{"compound": "Ru1 Se1 Te1", "space_group": "P2_13, no. 198", "system": "for T = 300 K", "method": "r2SCAN", "lattice thermal conductivity [W/(m K)]": 15, "isotopically pure lattice thermal conductivity [W/(m K)]": 17, "lattice thermal conductivity in 100 nm grains [W/(m K)]": 8.6, "lattice thermal diffusivity [mm²/s]": 7.7, "isochoric heat capacity [MJ/(m³ K)]": 1.94, "heat capacity weighted anharmonic linewidth percent of frequency": 0.21}
{"compound": "Ag1 Ir1 O6 Te1", "space_group": "P-31c, no. 163", "system": "for T = 300 K", "method": "r2SCAN", "lattice thermal conductivity [W/(m K)]": 6.1, "isotopically pure lattice thermal conductivity [W/(m K)]": 6.1, "lattice thermal conductivity in 100 nm grains [W/(m K)]": 4.1, "lattice thermal diffusivity [mm²/s]": 2.5, "isochoric heat capacity [MJ/(m³ K)]": 2.48, "heat capacity weighted anharmonic linewidth percent of frequency": 1.8}
{"compound": "Be1 Mg1 Se2", "space_group": "I-42d, no. 122", "system": "for T = 600 K", "method": "r2SCAN", "lattice thermal conductivity (a) [W/(m K)]": 8.9, "lattice thermal conductivity (b) [W/(m K)]": 8.9, "lattice thermal conductivity (c) [W/(m K)]": 7.8}
{"compound": "ZnBeSe2", "space_group": "Pmn21", "system": "at 600 K", "method": "r2SCAN", "lattice thermal conductivity (a) [W/(m K)]": 9.3, "lattice thermal conductivity (b) [W/(m K)]": 6.8, "lattice thermal conductivity (c) [W/(m K)]": 7.7}
{"compound": "high-pressure orthorhombic iron tetraphosphide", "system": "for T = 600 K", "method": "r2SCAN", "lattice thermal conductivity (a) [W/(m K)]": 18, "lattice thermal conductivity (b) [W/(m K)]": 16, "lattice thermal conductivity (c) [W/(m K)]": 14}
{"compound": "La1 N4 Nb1 Sr2", "space_group": "Pmn2_1, no. 31", "system": "for T = 600 K", "method": "r2SCAN", "lattice thermal conductivity (a) [W/(m K)]": 3.6, "lattice thermal conductivity (b) [W/(m K)]": 2.5, "lattice thermal conductivity (c) [W/(m K)]": 4.5}
{"compound": "Ba1 I1 N1 Sr1", "space_group": "R-3m, no. 166", "system": "for T = 300 K", "method": "r2SCAN+rVV10", "lattice thermal conductivity [W/(m K)]": 2.2, "isotopically pure lattice thermal conductivity [W/(m K)]": 2.2, "lattice thermal conductivity in 100 nm grains [W/(m K)]": 1.8, "lattice thermal diffusivity [mm²/s]": 1.6, "isochoric heat capacity [MJ/(m³ K)]": 1.37, "heat capacity weighted anharmonic linewidth percent of frequency": 4.8}
{"compound": "TcCl4", "space_group": "Pbca", "system": "at 300 K", "method": "r2SCAN+rVV10", "lattice thermal conductivity [W/(m K)]": 0.97, "isotopically pure lattice thermal conductivity [W/(m K)]": 1.0, "lattice thermal conductivity in 100 nm grains [W/(m K)]": 0.82, "lattice thermal diffusivity [mm²/s]": 0.62, "isochoric heat capacity [MJ/(m³ K)]": 1.56, "heat capacity weighted anharmonic linewidth percent of frequency": 1.8}
{"compound": "high-pressure delta-divanadium pentoxide", "system": "for T = 300 K", "method": "r2SCAN", "lattice thermal conductivity (a) [W/(m K)]": 9.0, "lattice thermal conductivity (b) [W/(m K)]": 6.5, "lattice thermal conductivity (c) [W/(m K)]": 5.9, "measured": "V2O5 (Pmmn): thermal conductivity = 4.4 W/(m K) (298 K)"}
{"compound": "InGaO3 II", "system": "for T = 600 K", "method": "r2SCAN", "lattice thermal conductivity (a) [W/(m K)]": 11, "lattice thermal conductivity (b) [W/(m K)]": 11, "lattice thermal conductivity (c) [W/(m K)]": 10}
{"compound": "P5 Sb1", "space_group": "Cm, no. 8", "system": "for T = 300 K", "method": "r2SCAN+rVV10", "lattice thermal conductivity (a) [W/(m K)]": 2.9, "lattice thermal conductivity (b) [W/(m K)]": 17, "lattice thermal conductivity (c) [W/(m K)]": 1.1}
{"compound": "In2 P4 Sr3", "space_group": "Pnnm, no. 58", "system": "for T = 600 K", "method": "r2SCAN+rVV10", "lattice thermal conductivity [W/(m K)]": 1.5, "isotopically pure lattice thermal conductivity [W/(m K)]": 1.5, "lattice thermal conductivity in 100 nm grains [W/(m K)]": 1.1, "lattice thermal diffusivity [mm²/s]": 0.95, "isochoric heat capacity [MJ/(m³ K)]": 1.53, "heat capacity weighted anharmonic linewidth percent of frequency": 3.6}
{"compound": "aluminium antimonide (AlSb)", "system": "for T = 300 K", "method": "r2SCAN+rVV10", "lattice thermal conductivity [W/(m K)]": 56, "isotopically pure lattice thermal conductivity [W/(m K)]": 59, "lattice thermal conductivity in 100 nm grains [W/(m K)]": 17, "lattice thermal diffusivity [mm²/s]": 44, "isochoric heat capacity [MJ/(m³ K)]": 1.29, "heat capacity weighted anharmonic linewidth percent of frequency": 0.18, "measured": "thermal conductivity = 60 W/(m K) (sphalerite, 300 K)"}
{"compound": "herzenbergite (stannous sulfide)", "system": "for T = 300 K", "method": "r2SCAN+rVV10", "lattice thermal conductivity (a) [W/(m K)]": 1.4, "lattice thermal conductivity (b) [W/(m K)]": 4.2, "lattice thermal conductivity (c) [W/(m K)]": 1.8, "measured": "thermal conductivity = 3.03 W/(m K) (single crystal, 298 K, lattice part, before Se alloying), thermal conductivity = 2.42 W/(m K) (single crystal, 300 K, light flash and DSC)"}
{"compound": "Al1 As2 K2 Na1", "space_group": "Ibam, no. 72", "system": "for T = 300 K", "method": "r2SCAN+rVV10", "lattice thermal conductivity [W/(m K)]": 2.4, "isotopically pure lattice thermal conductivity [W/(m K)]": 2.4, "lattice thermal conductivity in 100 nm grains [W/(m K)]": 1.9, "lattice thermal diffusivity [mm²/s]": 1.6, "isochoric heat capacity [MJ/(m³ K)]": 1.47, "heat capacity weighted anharmonic linewidth percent of frequency": 1.5}
{"compound": "D022 VPt3", "space_group": "I4/mmm", "system": "at 600 K", "method": "r2SCAN", "remark": "metallic, and in good metals electrons carry most of the heat; the lattice part leaves out scattering by electrons, so may be too high", "lattice thermal conductivity (a) [W/(m K)]": 3.0, "lattice thermal conductivity (b) [W/(m K)]": 3.0, "lattice thermal conductivity (c) [W/(m K)]": 2.8}
{"compound": "Bi2 Mg1 O6 Pt1", "space_group": "P2_1/c, no. 14", "system": "for T = 300 K", "method": "r2SCAN", "lattice thermal conductivity [W/(m K)]": 4.2, "isotopically pure lattice thermal conductivity [W/(m K)]": 4.2, "lattice thermal conductivity in 100 nm grains [W/(m K)]": 2.8, "lattice thermal diffusivity [mm²/s]": 1.6, "isochoric heat capacity [MJ/(m³ K)]": 2.65, "heat capacity weighted anharmonic linewidth percent of frequency": 2.9}
{"compound": "Au1 Br2 Cl2 Rb1", "space_group": "C2/c, no. 15", "system": "for T = 300 K", "method": "r2SCAN+rVV10", "lattice thermal conductivity [W/(m K)]": 0.42, "isotopically pure lattice thermal conductivity [W/(m K)]": 0.42, "lattice thermal conductivity in 100 nm grains [W/(m K)]": 0.38, "lattice thermal diffusivity [mm²/s]": 0.32, "isochoric heat capacity [MJ/(m³ K)]": 1.33, "heat capacity weighted anharmonic linewidth percent of frequency": 7.2}
{"compound": "Al1 Ca3 Na3 Sb4", "space_group": "P6_3mc, no. 186", "system": "for T = 300 K", "method": "r2SCAN+rVV10", "lattice thermal conductivity (a) [W/(m K)]": 0.92, "lattice thermal conductivity (b) [W/(m K)]": 0.92, "lattice thermal conductivity (c) [W/(m K)]": 1.0}
{"compound": "Ga1 Mo1 O3", "space_group": "C2/c, no. 15", "system": "for T = 300 K", "method": "r2SCAN+U", "lattice thermal conductivity [W/(m K)]": 14, "isotopically pure lattice thermal conductivity [W/(m K)]": 15, "lattice thermal conductivity in 100 nm grains [W/(m K)]": 7.5, "lattice thermal diffusivity [mm²/s]": 6.0, "isochoric heat capacity [MJ/(m³ K)]": 2.39, "heat capacity weighted anharmonic linewidth percent of frequency": 1.1}
{"compound": "nickel (Ni)", "system": "for T = 600 K", "method": "r2SCAN", "remark": "metallic, and in good metals electrons carry most of the heat; by PBEsol, their part is 430 W/(m K) at 300 K; the lattice part leaves out scattering by electrons, so may be too high", "lattice thermal conductivity [W/(m K)]": 18, "isotopically pure lattice thermal conductivity [W/(m K)]": 19, "lattice thermal conductivity in 100 nm grains [W/(m K)]": 15, "lattice thermal diffusivity [mm²/s]": 4.6, "isochoric heat capacity [MJ/(m³ K)]": 3.85, "heat capacity weighted anharmonic linewidth percent of frequency": 1.4}
{"compound": "Cl4 Gd1 Li1", "space_group": "I4_1/a, no. 88", "system": "for T = 300 K", "method": "r2SCAN", "lattice thermal conductivity [W/(m K)]": 1.5, "isotopically pure lattice thermal conductivity [W/(m K)]": 1.5, "lattice thermal conductivity in 100 nm grains [W/(m K)]": 1.2, "lattice thermal diffusivity [mm²/s]": 0.90, "isochoric heat capacity [MJ/(m³ K)]": 1.68, "heat capacity weighted anharmonic linewidth percent of frequency": 4.4}
{"compound": "Sb2 Se4 V1", "space_group": "C2/m, no. 12", "system": "for T = 600 K", "method": "r2SCAN+rVV10", "lattice thermal conductivity (b) [W/(m K)]": 1.9}
{"compound": "Ca1 Mg2 O7 Ti2", "space_group": "Cmc2_1, no. 36", "system": "for T = 600 K", "method": "r2SCAN", "lattice thermal conductivity (a) [W/(m K)]": 2.6, "lattice thermal conductivity (b) [W/(m K)]": 2.9, "lattice thermal conductivity (c) [W/(m K)]": 2.6}
{"compound": "α-titanium aluminium carbide 312", "system": "for T = 600 K", "method": "r2SCAN", "remark": "metallic, and in good metals electrons carry most of the heat; by r2SCAN, their part is 43 W/(m K) at 300 K; the lattice part leaves out scattering by electrons, so may be too high", "lattice thermal conductivity (a) [W/(m K)]": 19, "lattice thermal conductivity (b) [W/(m K)]": 19, "lattice thermal conductivity (c) [W/(m K)]": 8.3}
{"compound": "LaZr2F11", "space_group": "Ibam", "system": "at 300 K", "method": "r2SCAN", "lattice thermal conductivity [W/(m K)]": 1.0, "isotopically pure lattice thermal conductivity [W/(m K)]": 1.0, "lattice thermal conductivity in 100 nm grains [W/(m K)]": 1.0, "lattice thermal diffusivity [mm²/s]": 0.46, "isochoric heat capacity [MJ/(m³ K)]": 2.24, "heat capacity weighted anharmonic linewidth percent of frequency": 7.2}
{"compound": "B4 Fe1 O7", "space_group": "P2_1/m, no. 11", "system": "for T = 600 K", "method": "r2SCAN+U", "lattice thermal conductivity (a) [W/(m K)]": 5.8, "lattice thermal conductivity (b) [W/(m K)]": 6.7, "lattice thermal conductivity (c) [W/(m K)]": 5.7}
{"compound": "Ag2Sc2TiS6", "space_group": "P-31m", "system": "at 300 K", "method": "r2SCAN", "lattice thermal conductivity [W/(m K)]": 1.1, "isotopically pure lattice thermal conductivity [W/(m K)]": 1.1, "lattice thermal conductivity in 100 nm grains [W/(m K)]": 1.1, "lattice thermal diffusivity [mm²/s]": 0.57, "isochoric heat capacity [MJ/(m³ K)]": 1.93, "heat capacity weighted anharmonic linewidth percent of frequency": 7.8}
{"compound": "α-thorium chloride", "system": "for T = 600 K", "method": "r2SCAN+rVV10", "lattice thermal conductivity (a) [W/(m K)]": 0.79, "lattice thermal conductivity (b) [W/(m K)]": 0.79, "lattice thermal conductivity (c) [W/(m K)]": 1.5}
{"compound": "Hg-1223 (Hg1223)", "system": "for T = 300 K", "method": "r2SCAN", "lattice thermal conductivity (a) [W/(m K)]": 4.6, "lattice thermal conductivity (b) [W/(m K)]": 4.6, "lattice thermal conductivity (c) [W/(m K)]": 1.9}
{"compound": "Mn1 Nb4 O12", "space_group": "P1, no. 1", "system": "for T = 600 K", "method": "r2SCAN+U", "lattice thermal conductivity [W/(m K)]": 2.6, "isotopically pure lattice thermal conductivity [W/(m K)]": 2.6, "lattice thermal conductivity in 100 nm grains [W/(m K)]": 2.2, "lattice thermal diffusivity [mm²/s]": 0.86, "isochoric heat capacity [MJ/(m³ K)]": 3.04, "heat capacity weighted anharmonic linewidth percent of frequency": 5.4}
{"compound": "Bi1 Ge1 K1 S4", "space_group": "P2_1/c, no. 14", "system": "for T = 300 K", "method": "r2SCAN+rVV10", "lattice thermal conductivity (a) [W/(m K)]": 0.67, "lattice thermal conductivity (b) [W/(m K)]": 0.48, "lattice thermal conductivity (c) [W/(m K)]": 0.41}